Computed values

DFT (PBEsol) gives Co6PdNi (Pm) (-1.5% biaxial strain in the (001) plane) a lattice constant a of 4.268 Å, a lattice constant b of 2.463 Å, a lattice constant c of 8.303 Å, a density of 10.01 g/cm³, a mean distance to the nearest neighbour of 2.430 Å and a shortest distance from Co to its first shell of neighbours of 2.408 Å. vdW-DF gives rhombohedral PdFe (#166) a density of states within about 0.2 eV of the Fermi level of 0.905 states/eV per atom, a mean Fermi velocity of 3.729 10⁵ m/s, a spin polarisation near the Fermi level of -70.86 % and a largest spin moment on one atom of 2.956 μB. Experiment gives PdFe (CuAuI type, P4/mmm) an ordered moment of 2.85 μB (for Fe). DFT (PBEsol) predicts that fcc Pt has a bulk modulus of 290 GPa. Experimentally, Pt (Fm-3m) has a bulk modulus of 280 GPa (polycrystal, annealed, commercial purity). PBE+D3(BJ) gives γ-CuCl (+1.5% biaxial strain parallel to (110)) a volume of 19.3 Å³/atom. When unstrained CuCl (F-43m) is measured, the volume is 19.90 Å³/atom (diffraction). HSE06@PBE gives rhombohedral Zn2RbBO3Br2 (#155) a calculated smallest direct gap of 5.374 eV. In experiments on it, the optical gap is 5.79 eV (UV absorption edge). SevenNet-l3i5 (machine-learned potential) predicts that monoclinic Ta2YLaO8 (#5) has a shear modulus (Hill average) of 59.10 GPa and a Young's modulus (Hill average) of 154.8 GPa. HSE06@PBE predicts that tetragonal SnZrSr2O6 (#87) (+1.6% axial strain in the [001] direction) has a calculated smallest direct gap of 5.952 eV. DFT (PBEsol) predicts that monoclinic Y2La2N3F3 (#6) has a volume of 15.8 Å³/atom.